DFT results

## CdMgS2 (space group R3m)
DFT (PBE) results
average volume per atom: 25 A^3/atom

## Cs₃BrI₂ (space group I4/mmm, tetragonal)
DFT (PBEsol) results
remark: without LO-TO splitting
top zone-centre optical mode: 73 cm-1

## Mg2STe (space group P3m1), +2% biaxial strain in the (11-20) plane
DFT (PBE) results
energy relative to the unstrained structure: 4.503 meV atom⁻¹
average of the two in-plane principal stresses (tension taken as positive): 1.249 GPa

## InNaO (space group P4/mmm, tetragonal), -0.75% biaxial strain in the (001) plane
DFT (PBE) results
out-of-plane strain ε⊥ for the (001) orientation: 0.134 %

## nickel
RPBE results
bulk modulus B0: 183 GPa
experiment: bulk modulus = 186 GPa (300 K)

## SrAgAs (space group P63/mmc)
MACE-MPA-0 (machine-learned potential) results
isotropic shear modulus μ (Hill approximation): 29.93 GPa
isotropic Young's modulus in the Voigt–Reuss–Hill (VRH) scheme: 74.44 GPa
elastic stiffness coefficient c11: 112.7 GPa
elastic stiffness coefficient c12: 41.10 GPa
elastic stiffness coefficient c13: 25.47 GPa
elastic stiffness coefficient c33: 56.93 GPa

## Pt₂GaBi (space group Pmmn, orthorhombic), -3% biaxial strain in the (001) plane
DFT (PBE) results
average DOS within approximately ±0.2 eV of the Fermi level: 0.392 states/eV per atom

## HFeS₂ (space group Pnnm, orthorhombic)
DFT-LDA results
average DOS within approximately ±0.2 eV of the Fermi level: 0.620 states/eV per atom
DOS spin polarization near EF: 14.24 %
maximum site-projected spin moment: 0.435 Bohr magnetons

## sodium oxide (space group P6₃/mmc, hexagonal)
HSE06@PBE results
calculated Eg^dir: 2.994 eV

## Ag5CuSn2 (space group Pmm2), +0.5% uniaxial strain along [010]
DFT (r2SCAN) results
a-axis length: 4.728 Å
unit-cell parameter b: 5.925 Å
c: 5.176 Å
calculated density: 9.625 g/cc
mean NN distance: 2.894 Å
minimum first-shell coordination distance d_min of Sn: 2.876 Å

## CoPtNi (space group Imm2, orthorhombic)
DFT (PBEsol) results
average volume per atom: 12 A^3/atom

## TaVW₂ (space group Pmmm, orthorhombic)
PET-MAD-S 1.6 (machine-learned potential) results
E_form: -0.1 eV/atom

## Mn₃Cd₃O₈ (space group C2/m, monoclinic), +1.5% uniaxial strain along [010]
DFT (PBEsol) results
maximum site-projected spin moment: 3.598 Bohr magnetons
energy relative to the unstrained structure: 0.238 meV atom⁻¹
longitudinal stress in uniaxial tension (+) or compression (−): 0.300 GPa

## Zn2SSe (space group P3m1), +3% uniaxial strain along [11-20]
DFT (r2SCAN) results
a-axis length: 3.898 Å
c: 25.45 Å
calculated density: 4.698 g/cc
mean NN distance: 2.368 Å
minimum first-shell coordination distance d_min of Zn: 2.329 Å
maximum first-shell Zn–neighbour separation r_max: 2.459 Å

## MoNbS3Se (space group Pm)
r2SCAN+rVV10 results
average volume per atom: 19 A^3/atom

## InGaAlAs₃ (space group Cm, monoclinic), Cm order with 71% unlike pairs
GFN1-xTB (tight binding) results
average volume per atom: 24 A^3/atom

## RuWO₅ (space group I4mm, tetragonal), at 3 GPa
rSCAN results
average DOS within approximately ±0.2 eV of the Fermi level: 0.362 states/eV per atom
DOS spin polarization near EF: -41.50 %
maximum site-projected spin moment: 0.932 Bohr magnetons

## murashkoite (iron monophosphide)
DFT (PBEsol) results
remark: doubtful
average DOS within approximately ±0.2 eV of the Fermi level: 0.259 states/eV per atom

## ZrNbN₂ (space group P3m1, trigonal)
DFT (r2SCAN) results
a-axis length: 3.179 Å
c: 15.58 Å
calculated density: 7.750 g/cc
mean NN distance: 2.239 Å

## hcp tin (space group P6₃/mmc, hexagonal), at 3 GPa
WC results
average DOS within approximately ±0.2 eV of the Fermi level: 0.481 states/eV per atom

## SnGe₂O₆ (space group C2, monoclinic), -2.4% biaxial strain in the (001) plane
DFT (r2SCAN) results
electron effective mass m*: 0.39 m₀

## AgCuAl₂ (space group Fm3̄m, cubic)
PET-OMat-S (machine-learned potential) results
E_form: 0.0 eV/atom

## NbW₂MoS₈ (space group P3m1, trigonal)
PBE+D3(BJ) results
average volume per atom: 18 A^3/atom

## Cd₃F₂Br₄ (space group I4/mmm, tetragonal), +2.4% biaxial strain in the (001) plane
DFT (r2SCAN) results
min. optical phonon freq. at Γ (imag. as negative): 13.06 cm-1
⟨ε∞⟩: 2.992

## Zr₄Al₃C₆ (space group P6₃/mmc, hexagonal), +3% uniaxial strain along [0001], other dimensions held
MACE-MPA-0 (machine-learned potential) results
energy relative to the unstrained structure: 12.26 meV atom⁻¹
longitudinal stress in uniaxial tension (+) or compression (−): 10.22 GPa

## TaWS₂Se₂, two-dimensional crystal, -1.6% uniaxial strain in its plane, at right angles to a shortest lattice vector
DFT (PBEsol) results
average DOS within approximately ±0.2 eV of the Fermi level: 0.494 states/eV per atom
energy relative to the unstrained structure: 3.201 meV atom⁻¹
in-plane uniaxial stress (+ tensile, − compressive): -1.834 N/m

## ordered W₀.₅Mo₀.₅S₂, two-dimensional crystal, +1% biaxial strain in its plane
DFT (r2SCAN) results
electron affinity χ: 4.4 eV

## MgTiCo₆C₂ (space group P4/mmm, tetragonal), +1% uniaxial strain along [100]
MACE-MPA-0 (machine-learned potential) results
average volume per atom: 11 A^3/atom

## InGaAlSb3 (space group Imm2), +2% biaxial strain in the (100) plane, other dimensions held
DFT (PBEsol) results
remark: without LO-TO splitting
top zone-centre optical mode: 304 cm-1

## ordered In₀.₇₅Ga₀.₂₅P (space group P4̄3m, cubic), -3% uniaxial strain along [111], other dimensions held
PBE0@PBE results
calculated E_gap: 2.3 eV
experiment: In0.75Ga0.25P (P63mc): band gap = 1.6 eV (nanostructure, 10 K, photoluminescence assigned to band-to-band emission)

## PbGe2SnTe5 (space group P3m1), P3m1 order with 10% unlike pairs
DFT (PBE) results
remark: doubtful: it includes the strain energy of another functional's geometry
E − E(P3m1 order, 20% unlike pairs): 6.504 meV atom⁻¹

## V₂SiN₂S₂ (space group P6̄m2, hexagonal), -2.4% biaxial strain in the (0001) plane
MACE-MPA-0 (machine-learned potential) results
average volume per atom: 11 A^3/atom